Simulation summary

We ran PBEsol on CuAgBr2 in R3m and found that its conduction-band effective mass is 0.12 m0.
When TaMoCo3Ni3 in Pm is calculated with PET-OMat-S (machine-learned potential), the Voigt–Reuss–Hill shear modulus is 107.8 GPa, the Hill Young's modulus EH is 279.5 GPa, the isotropic Poisson ratio (VRH) is 0.297, the vL (polycrystal) is 5.818 km s⁻¹, the polycrystalline shear wave velocity is 3.127 km s⁻¹ and the Debye temperature from elastic constants is 455.8 K.
We ran r2SCAN on AuAgSn3 in C2 and found that its lattice parameter a is 11.77 angstrom, its lattice parameter b is 6.434 angstrom, its unit-cell edge length c is 6.301 angstrom, its density is 9.222 g/cm³, its average nearest-neighbor distance is 2.825 angstrom and its lattice parameter β (conventional cell) is 94.09 degrees.
We ran PBE+D4 on an isolated sheet of ordered Zn0.5Hg0.5Br2 (+2.4% in-plane biaxial strain) (remark: doubtful) and found that its conduction-band effective mass is 0.48 m0.
We ran PBE on baddeleyite (ZrO2) ((010) plane strained biaxially by -1.5%, remaining dimensions unchanged) (remark: doubtful) and found that its harmonic mean of the directional hole effective masses is 3.106 m0.
When YLuO3 in R3c (uniaxial strain ε = -0.75% along [11-20]) is calculated with PBEsol, the calculated min. direct gap is 4.265 eV.
Experiment gives unstrained LiO (P63/mmc) an optical gap of 3.0 eV (powder, 295 K, UV/Vis diffuse reflectance). We ran HSE06@PBE on hexagonal LiO in P63/mmc (uniaxial strain ε = -0.5% along [11-20]) and found that its calculated bandgap is 4.4 eV.
We ran PBEsol on RbLi4La in P6/mmm (uniaxial strain ε = -2% along [0001]) and found that its average transverse strain is 0.365 %.
We ran GFN1-xTB (tight binding) on ordered Sn0.2Si0.8C in R3m (ε_biax = +2.4% in the (11-20) plane) and found that its harmonic mean of the directional hole effective masses is 1.131 m0, its elastic strain energy is 17.68 meV atom⁻¹ and its mean in-plane stress σ∥ (positive = tensile) is 9.812 GPa.
When Cu3TaS4 (P-43m) is measured, the band gap is 2.83 eV (powder, optical spectroscopy). We ran HSE06 on sulvanite-type Cu3TaS4 in P-43m and found that its calculated bandgap is 3.0 eV.
We ran PET-OMAD-S (machine-learned potential) on AuCu2 in P-3m1 (under uniaxial strain of -3% in the [0001] direction, other dimensions fixed) and found that its lowest optical-branch frequency at the BZ center (negative for an imaginary mode) is 87.29 cm-1.
We ran LDA on SnMgO2 in P4mm and found that its calculated min. direct gap is 1.785 eV.
When unstrained Sb (R-3m) is measured, the volume is 29.99 Å³/atom (78 K, diffraction). We ran PET-OMat-S (machine-learned potential) on rhombohedral Sb (ε_biax = -2.4% in the (0001) plane) and found that its mean atomic volume is 31 Å³ per atom.
When an isolated sheet of SnSSe is calculated with r2SCAN, the calculated min. direct gap is 1.744 eV.
When K2NiF4-type Rb2ZnF4 in I4/mmm is calculated with SevenNet-0+D3(BJ) (machine-learned potential), the mean atomic volume is 17 Å³ per atom.
We ran PBE on ordered HgSe0.25Te0.75 in P3m1 and found that its Voigt–Reuss–Hill shear modulus is 12.38 GPa, its Hill Young's modulus EH is 33.25 GPa, its c11 is 52.61 GPa, its c12 is 29.93 GPa, its c13 is 22.17 GPa and its c33 is 63.59 GPa.
When Ce2SnSiO8 in I-4m2 (ε_biax = +1% in the (110) plane) is calculated with PBE, the mean atomic volume is 14 Å³ per atom.
We ran r2SCAN on PbHgSe2 in R-3m and found that its mean atomic volume is 26 Å³ per atom.
We ran MACE-MPA-0 (machine-learned potential) on Hf2ZrNbO8 in P2 and found that its lowest optical-branch frequency at the BZ center (negative for an imaginary mode) is 79.54 cm-1.
When YScN2 in C2/m (+3% biaxial strain in the (001) plane, other dimensions held) is calculated with PBEsol, the calculated bandgap is 0.0 eV.
When Sn4C3Ge in Amm2 is calculated with PBEsol, the mean atomic volume is 19 Å³ per atom.
We ran SevenNet-l3i5 (machine-learned potential) on NiAuSn8 in C222 (+2% biaxial strain in the (001) plane, other dimensions held) and found that its elastic strain energy is 5.506 meV atom⁻¹ and its mean in-plane stress σ∥ (positive = tensile) is 1.640 GPa.
When α-AgAlO2 (under uniaxial strain of -3.6% in the [0001] direction, other dimensions fixed) is calculated with PBEsol, the elastic strain energy is 24.71 meV atom⁻¹ and the uniaxial normal stress (compression negative) is -20.54 GPa.
We ran AM05 on LiInBr2 in P4/mmm and found that its harmonic mean of the directional hole effective masses is 0.764 m0.